DFT results

TiSnSi2S8 (P-42m) by PET-MAD-S 1.6+D3(BJ) (machine-learned potential) → cell volume per atom 22.7 Å³ per atom
Hf4CN3 (Pm-3m) by r²SCAN → density of states N(E) averaged over approximately E_F ± 0.4 eV 0.267 states/eV per atom
Ta2NbC3 (I4/mmm), (001) surface, 20.0 Å film by PBEsol → density of states N(E) averaged over approximately E_F ± 0.2 eV 0.296 states/eV per atom
AgCuAu3Sn3 (Pm), Cd substituting for Au (site 3 of 3), 16.7% Cd by PBE → cell length a 5.532 Å, b-axis length 4.383 Å, c-axis length 7.378 Å, doped-site bond distance d_avg, averaged over the 8 nearest neighbours 2.907 Å, volume change per atom 1.628 %
GaAlN2 (P3m1), (11-20) surface, 6.3 Å film by HSE06@PBE → computed VBM–CBM gap 3.40 eV
C15 CaAl2 (Fd-3m), Zn substituting for Al, 1 in 16 by WC → density of states N(E) averaged over approximately E_F ± 0.4 eV 0.527 states/eV per atom
oP10-iron tetraboride (010) surface, slab thickness = 10.5 Å by LDA (remark: doubtful: it includes the strain energy of another functional's geometry) → surface energy γ 4.25 J/m^2
AuCu3-type YIn3 by r²SCAN → cell length a 4.616 Å [experiment: a = 4.592 Å (experimental value quoted from Havinga et al. 1970)]
hcp silver by PBE → cell length a 2.940 Å, c-axis length 4.781 Å, density 10.01 g/cm³, mean distance to the closest neighbouring atom 2.932 Å, closest atom–atom distance 2.932 Å [experiment: a = 2.93, c = 4.79 Å (diffraction); Ag (Fm-3m): density = 10524 kg/m³ (293 K)]
Ni2Ga2S4Br3Cl, atomically thin sheet by LDA → total magnetic moment per atom 0.00 μB per atom
pyrite-type palladium diantimonide (001) surface, slab thickness = 9.7 Å by PET-MAD-S 1.6 (machine-learned potential) (remark: doubtful: the cells may differ in a second way, such as a distortion that only some of them made, so their differences needn't come from the stated change) → surface energy γ 0.58 J/m^2
YLu3Hf8Zr4 (P-6m2) by PBEsol → density 10.84 g/cm³, mean distance to the closest neighbouring atom 3.126 Å, cell length a 6.453 Å, c-axis length 10.22 Å, mean separation ⟨d⟩ between lutetium and its 12 closest neighbors 3.226 Å, mean separation ⟨d⟩ between yttrium and its 12 closest neighbors 3.232 Å
Fe2Co, (010)-cut slab, slab thickness ca. 8 Å, Miller indices {110} referred to the underlying cubic lattice by r²SCAN → density of states N(E) averaged over approximately E_F ± 0.2 eV 0.556 states/eV per atom, spin polarisation in the vicinity of the Fermi level -59.26 %, largest local magnetic moment (spin contribution) 2.950 μB
α-tin monoxide (P4/nmm) by LDA (remark: doubtful: the gap is so narrow that the bands may be crossed or inverted) → computed lowest direct band-gap energy E_dir 1.845 eV [experiment: smallest direct gap = 2.5 eV]
GaBSb2 (P-4m2) by PET-OMat-S (machine-learned potential) → cell volume per atom 23.8 Å³ per atom
MoPt2-type VPt2 (Immm) by LDA (remark: doubtful: it includes the strain energy of another functional's geometry) → formation energy -0.53 eV atom⁻¹ [experiment: formation enthalpy = -111.6 kJ/mol, or -0.3856 eV/atom (direct synthesis calorimetry at 1473 K)]